formula, symmetry, system, functional, remark, result, measured
Pd4CuSn(0 1 0) slab, C2/m, t_film = 17.2 Å, HSE06, -, work function Φ 4.38 eV, -
Zr6FeAs2, P-62m, "P_As, 1 out of 6", PBEsol+DMFT, -, maximum long-time d-shell magnetic moment in the paramagnetic phase 0.327 μ_B; maximum instantaneous local moment of a d shell 1.786 μ_B, -
Y2CoSi2(0 1 0) slab, C2/m, t_film = 6.1 Å, HSE06, -, theoretical Eg 0.00 eV, -
SrNi2Ga2, Fddd, -, optPBE-vdW, -, N(E) within ~0.2 eV of EF 0.587 states/eV per atom, -
Ag5InF8, I-4, "Vac_Ag× (11-fold site), 28 atoms/cell", PBEsol, -, total spin moment per cell 1 μ_B; largest single-site spin moment (m_max) 0.376 μ_B, -
Mg14NiSn, P-6m2, "Ni_Mg× (next to 10 Mg, 1 Ni and 1 Sn), 32-atom cell, chemical potentials of the pure elements", HSE06, doubtful: it includes the strain energy of another functional's geometry, formation energy 0.22 eV, -
MgZn2Se2Te, Cm, "(010) surface, 8.3 Å film", r2SCAN, -, surface energy σ 0.40 J/m2, -
FeAl5Cd, Ama2, -, PBEsol, -, spectral reflectance at 589 nm 62.98 %; real part of the complex refractive index at 589 nm 4.831; extinction coefficient k at 589 nm 4.267; real part of the complex refractive index at 193 nm 0.466; extinction coefficient k at 193 nm 2.370, -
BaAgSi(0 0 1) slab, P213, t_film = 6.8 Å, TASK, -, theoretical Eg 0.00 eV, -
Nb2V2C3, C2/m, "(001) surface, 5.0 Å film", r2SCAN+SOC, -, N(E) within ~0.2 eV of EF 0.580 states/eV per atom, -
La2RuZn4, P4/nmm, -, r2SCAN, -, lattice parameter a 7.153 angstrom; c lattice constant 5.447 angstrom; crystallographic density Dx 7.630 g cm⁻³; average distance from each atom to its closest neighbor 2.644 angstrom; shortest interatomic distance 2.476 angstrom, -
MgAg3Zn3, P63/m, -, PBEsol, -, N(E) within ~0.4 eV of EF 0.264 states/eV per atom, -
PtCu3, Pm-3m, "Ag substituting for Pt, 1 in 8", HSE06, doubtful: it includes the strain energy of another functional's geometry, substitution energy 0.74 eV, -
rock-salt scandium monosulfide, Fm-3m, "sodium-on-scandium substitution, site fraction 1/16", HSE06, -, N(E) within ~0.4 eV of EF 0.406 states/eV per atom, -
ScCuIn, P-62m, -, PBEsol, -, formation energy per atom -0.41 eV per atom, -
CaScPt2Ga2, P-3m1, -, PET-OMAD-S (machine-learned potential), -, lowest optical-branch frequency at the BZ center (negative for an imaginary mode) 64.78 1/cm, -
V4Mo2MnFe, Pmm2, -, vdW-DF, doubtful: it includes the strain energy of another functional's geometry, formation energy per atom -0.11 eV per atom, -
WMo3Se4Te4, -, "Mo_Se× (site 3 of 4) in a sheet, 72 atoms/cell", PBEsol, -, total spin moment per cell 2 μ_B; largest single-site spin moment (m_max) 1.105 μ_B, -
ZrTi3Pt4Si4, Pm, "Vac_Ti× (site 1 of 3), 24 atoms/cell", HSE06, -, N(E) within ~0.4 eV of EF 0.341 states/eV per atom, -
CoPt2Ni3, Cm, -, PBEsol+DMFT, -, maximum long-time d-shell magnetic moment in the paramagnetic phase 1.627 μ_B; maximum instantaneous local moment of a d shell 1.900 μ_B; quasiparticle mass renormalization 3.264, -
TiVO4(0 1 0) slab, Imm2, t_film = 5.6 Å, CHGNet 0.3.0 (machine-learned potential), -, surface energy σ 0.41 J/m2, -
BaCaMnTe3, Cmcm, -, HSE06, not the ground state, theoretical largest spacing between adjacent energy levels near the Fermi level 1.987 eV; theoretical occupied-unoccupied gap 1.987 eV; largest single-site spin moment (m_max) 4.438 μ_B, -
chalcopyrite cadmium germanium diarsenide, I-42d, "Pb_Cd, 1 out of 8", PET-MAD-S 1.6 (machine-learned potential), -, substitution energy 1.30 eV, -
ScPd7Ge2, -, "(100)-oriented film, slab thickness of about 8 Å, surface indexed in the ordered cell", HSE12s, -, N(E) within ~0.2 eV of EF 0.302 states/eV per atom, -
CaPd3Si2, Imm2, "Al substituting for Si (site 2 of 2), 1 in 12", PBEsol, -, substitution energy -0.37 eV, -
CuIrRu8Ni6, C2/m, -, LDA, -, N(E) within ~0.4 eV of EF 1.357 states/eV per atom, -
Au5Ag4In6, Cm, "Zn_Ag (site 3 of 4), 1 out of 12", PBEsol, -, lattice parameter a 7.740 angstrom; b 4.464 angstrom; c lattice constant 19.11 angstrom; mean distance between the dopant and its 10 nearest neighbours 2.990 angstrom; relative variation of the volume per atom -0.444 %, -
Zn8S3O2SeTe2, Pmm2, -, r2SCAN, -, N(E) within ~0.4 eV of EF 0.091 states/eV per atom, -
divanadium pentoxide, Fdd2, -, GW (G0W0@r2SCAN), -, theoretical largest spacing between adjacent energy levels near the Fermi level 5.151 eV; theoretical occupied-unoccupied gap 5.151 eV, "V2O5 (Pmmn): optical gap 2.31 eV (powder, diffuse reflectance)"
TaCo6Al5(0 1 0) slab, Cmmm, t_film = 6.1 Å, PBEsol, -, surface energy σ 2.18 J/m2, -
Ti2Co4Al3, P-3m1, "Vac_Co× (14-fold site), 36-atom cell, chemical potentials of the pure elements", r2SCAN, doubtful: the cell's symmetry or starting geometry may have kept it from a lower structure, formation energy 2.06 eV, -
Ba3Ti2O6, I4/mmm, "Vac_Ba× (9-fold site), 44-atom cell, chemical potentials of the pure elements", HSE06, doubtful: it includes the strain energy of another functional's geometry, formation energy 1.35 eV, -